HSE06 hybrid DFT run on HgCd3SSe3 [Cm] finished: atomic volume = 28.2 A^3/atom
DFT (PBEsol) run on In2Al5As4Sb3 [R3m] finished: atomic volume = 26.9 A^3/atom
PET-OMAD-S (machine-learned potential) run on YAl [Pm-3m] finished: atomic volume = 22.6 A^3/atom
SevenNet-l3i5 (machine-learned potential) run on MgCo3Mn6O16 [P3m1] (remark: not the ground state) finished: atomic volume = 10.7 A^3/atom
r²SCAN-L run on CdSnPAs [R3m] finished: atomic volume = 27.4 A^3/atom
HSE06 hybrid DFT run on Ba2Cd3AuGe4 [C222] finished: atomic volume = 24.4 A^3/atom
DFT (PBEsol) run on ZrTi3Cu4 [P4mm] finished: atomic volume = 14.6 A^3/atom
r2SCAN meta-GGA run on InAlAsSb [Pmm2], -1.2% uniaxial strain along [010] finished: atomic volume = 28.5 A^3/atom
HSE06 hybrid DFT run on Ti2TaMoNb2C6 [C2], -1% biaxial strain in the (001) plane finished: atomic volume = 10.4 A^3/atom
OFR2 run on HfSe [P63/mmc] finished: atomic volume = 18.8 A^3/atom
DFT (PBEsol) run on MgCdZn3Se5 [Imm2] finished: atomic volume = 24.2 A^3/atom
PET-OMAD-S (machine-learned potential) run on BeHg3S4 [I-42m], +1% biaxial strain in the (001) plane finished: atomic volume = 21.9 A^3/atom
r2SCAN meta-GGA run on Cu3As2O8 [P-1] (remark: not the ground state) finished: atomic volume = 11.8 A^3/atom [measured: Cu3As2O8 (P21/c): volume = 11.37 Å³/atom (diffraction)]
DFT (PBEsol) run on InGa4As5 [R3m] finished: atomic volume = 23.7 A^3/atom
PET-OMat-S (machine-learned potential) run on BaSrAg4 [Immm] finished: atomic volume = 29.1 A^3/atom
HSE06 hybrid DFT run on CsTl2BiF6 [R3] (remark: doubtful: two programs disagree under PBEsol) finished: atomic volume = 23.7 A^3/atom
HSE06 hybrid DFT run on NiAu [P4/nmm], at 8 GPa (remark: doubtful: the cell isn't fully relaxed) finished: atomic volume = 14.0 A^3/atom
PET-OMAD-S+D3(BJ) (machine-learned potential) run on Zr3TiS8 [R-3m], at 4 GPa finished: atomic volume = 18.7 A^3/atom
r2SCAN meta-GGA run on ZrSi3CGe3 [Pmm2] finished: atomic volume = 19.6 A^3/atom
LDA+U run on NaLiZnSe2 [Cm] finished: atomic volume = 19.3 A^3/atom
DFT-LDA run on Pt3Se4Te2 [P3m1], at 2 GPa finished: atomic volume = 20.0 A^3/atom
DFT (PBEsol) run on A15 V3Si [Pm-3n], -0.8% uniaxial strain along [111] finished: atomic volume = 12.5 A^3/atom [measured: unstrained V3Si (Pm-3n): volume = 13.03 Å³/atom (diffraction)]
EAM (force field) run on PtAu4 [I4/m], +0.75% biaxial strain in the (100) plane finished: atomic volume = 17.5 A^3/atom
HSE06 hybrid DFT run on Ta2VFeCo2 [C2/m] finished: atomic volume = 12.8 A^3/atom